{"formula": "Co2MnSn", "sg": "Fm-3m", "xc": "GGA-PBE", "volume [Å³ per atom]": 13.4, "expt.": "volume 13.57 Å³/atom (diffraction)"}
{"formula": "Cu2As3P", "sg": "P-1, No. 2", "xc": "r²SCAN", "volume [Å³ per atom]": 18.5}
{"formula": "Pb2ZnMoO6", "sg": "R3m, No. 160", "xc": "r²SCAN", "volume [Å³ per atom]": 13.1}
{"formula": "Sc3Ga5O12", "sg": "Ia-3d, No. 230", "xc": "r²SCAN", "volume [Å³ per atom]": 10.7}
{"formula": "Cs3Au3Sb2", "sg": "R-3m, No. 166", "xc": "r2SCAN+rVV10", "volume [Å³ per atom]": 35.9}
{"formula": "TmB2C2", "sg": "I4/mcm, No. 140", "xc": "r²SCAN", "volume [Å³ per atom]": 9.8, "expt.": "TmB2C2 (P4/mbm): volume 9.86 Å³/atom (diffraction)"}
{"formula": "RaGe2Br6", "sg": "R32", "xc": "r2SCAN+rVV10", "volume [Å³ per atom]": 34.2}
{"formula": "CsBaSb", "sg": "Pnma, No. 62", "xc": "r2SCAN+rVV10", "volume [Å³ per atom]": 47.2}
{"formula": "Co2SbAs", "sg": "P-6m2, No. 187", "xc": "r²SCAN", "volume [Å³ per atom]": 15.0}
{"formula": "AsI3", "sg": "R-3, No. 148", "xc": "HSE06+D3", "volume [Å³ per atom]": 35.7, "expt.": "volume 40.19 Å³/atom (diffraction)"}
{"formula": "B1 LiH", "xc": "r2SCAN+rVV10", "volume [Å³ per atom]": 8.0, "expt.": "volume 8.45 Å³/atom (diffraction)"}
{"formula": "CaSiF6", "sg": "Fm-3m, No. 225", "xc": "r²SCAN", "volume [Å³ per atom]": 15.2}
{"formula": "NaNO3", "sg": "R3m, No. 160", "xc": "r²SCAN", "volume [Å³ per atom]": 11.9, "expt.": "NaNO3 (R-3c): volume 12.69 Å³/atom (diffraction)"}
{"formula": "KYO2", "sg": "P63/mmc", "xc": "HSE", "volume [Å³ per atom]": 16.0}
{"formula": "Ni3P", "sg": "R3, No. 146", "xc": "r²SCAN", "volume [Å³ per atom]": 10.8, "expt.": "Ni3P (I-4): volume 10.98 Å³/atom (diffraction)"}
{"formula": "ThC4", "sg": "P-3m1", "xc": "r²SCAN", "volume [Å³ per atom]": 13.8}
{"formula": "Li2NiCoO4", "sg": "P2/m, No. 10", "xc": "r2SCANh", "volume [Å³ per atom]": 8.1}
{"formula": "BaSr3H4I4", "sg": "P4mm, No. 99", "xc": "r²SCAN", "volume [Å³ per atom]": 27.7}
{"formula": "ZnCl2", "sg": "I4/mcm, No. 140", "xc": "rev-vdW-DF2", "volume [Å³ per atom]": 27.5, "expt.": "ZnCl2 (P21/c): volume 25.33 Å³/atom (diffraction)"}
{"formula": "ThReCN2", "sg": "P4/mmm, No. 123", "xc": "r2SCAN+rVV10", "volume [Å³ per atom]": 12.3}
{"formula": "RhAs2", "sg": "P21/c, No. 14", "xc": "r2SCAN+rVV10", "volume [Å³ per atom]": 17.3}
{"formula": "CaPtN", "sg": "P42/mmc, No. 131", "xc": "r²SCAN", "volume [Å³ per atom]": 16.8}
{"formula": "CaMgSi", "sg": "F-43m", "xc": "r²SCAN", "volume [Å³ per atom]": 25.4, "expt.": "CaMgSi (Pnma): volume 22.68 Å³/atom (100 K, diffraction)"}
{"formula": "Ti2AuIn", "sg": "I4/mmm, No. 139", "case": "non-spin-polarized", "xc": "r²SCAN", "volume [Å³ per atom]": 17.7}